TiB$_{3}$O$_{6}$ (space group Pnma, No. 62)
functional: HSE
computed least direct gap: 3.02 eV

NbAg$_{3}$Se$_{4}$ (space group P-43m, No. 215)
functional: HSE
computed band gap: 2.20 eV

ZnP2 (space group Pna21)
functional: the study of doping limits (r2SCAN+rVV10, against HSE06's band edges)
p-type doping limit above the valence-band top: -0.27 eV
n-type doping limit below the conduction-band bottom: -0.41 eV
higher doping limit: -0.27 eV

SnSb$_{2}$Te$_{4}$ (space group R-3m, No. 166)
functional: optB86b-vdW
volume: 32.5 Å³ per atom
experiment: volume = 31.94 Å³/atom (diffraction)

InZnAgTe$_{3}$ (space group Cm, No. 8)
functional: r2SCAN+rVV10
density: 5.88 g/cm³
energy above competing phases: 14 meV/atom
cohesive energy: 2.88 eV/atom

Ag$_{8}$SrBa$_{3}$Si$_{4}$S$_{16}$ (space group P222, No. 16), (100)-oriented surface
functional: r2SCAN+rVV10
surface energy: 0.50 J/m²

PdLa$_{2}$CaO$_{6}$ (space group P2$_{1}$/c, No. 14)
functional: r²SCAN
volume: 13.7 Å³ per atom

Na2Si25C24H15I (space group P1)
functional: r2SCAN+rVV10
hole self-trapping energy: 0.99 eV
depth of the self-trapped hole's level: 1.91 eV

Au3ScO6 (space group R-3m)
functional: HSE
volume: 17.9 Å³ per atom

RbTi6Cl7 (space group P3)
functional: r2SCAN+rVV10
formation energy: -1.53 eV per atom

CsHf2N3 (space group R3m)
functional: r²SCAN
bulk modulus: 136 GPa

BeSnAsP (space group I212121), (010) surface, slab: large
functional: the study of adsorption in HSE06 (starting from r2SCAN+rVV10's structures)
adsorption energy of CO by HSE06: -0.96 eV

Al$_{3}$Rh$_{2}$La (space group P6/mmm, No. 191)
functional: r²SCAN
remark: the magnetic order is undecided
magnetic moment: 0.09 μB per atom

AlLaSr$_{2}$O$_{5}$ (space group P2$_{1}$/c, No. 14)
functional: an estimate of Ce³⁺'s light (r2SCAN+U ΔSCF and a learned potential's force constants, scaled to measurement)
estimated energy of Ce³⁺'s 5d-4f emission: 2.65 eV

Ge$_{8}$AsTe (space group Cmc2$_{1}$, No. 36), (011)-oriented surface
functional: r2SCAN+D4
remark: may be polar
surface energy: 0.98 J/m²

NpKO$_{4}$ (space group Cmmm, No. 65)
functional: r²SCAN
density: 5.32 g/cm³
energy above competing phases: 114 meV/atom
cohesive energy: 5.30 eV/atom